Calculated properties

According to GFN1-xTB (tight binding), AlInPAs (space group P3m1, trigonal) ((0001) biaxial strain, ε = -1.2%) has an energy relative to the unstrained cell of 2.832 meV/atom and a mean in-plane stress, positive in tension of -1.619 GPa.
According to DFT (PBEsol), D022 Al$_3$Ti has an elastic constant C33 of 228.3 GPa, an elastic constant C44 of 99.69 GPa, a Poisson's ratio (Hill average) of 0.175, a longitudinal speed of sound in a polycrystal of 8.271 km/s, a transverse speed of sound in a polycrystal of 5.191 km/s and an elastic Debye temperature of 681.5 K. When it is measured, the C33 is 217.5 GPa (tetragonal, single crystal), the C44 is 92 GPa (tetragonal, single crystal), the Poisson's ratio is 0.196 (ultrasonic pulse echo) and the Debye temperature is 681 K (single crystal, 295 K, from elastic constants, ultrasonic velocities).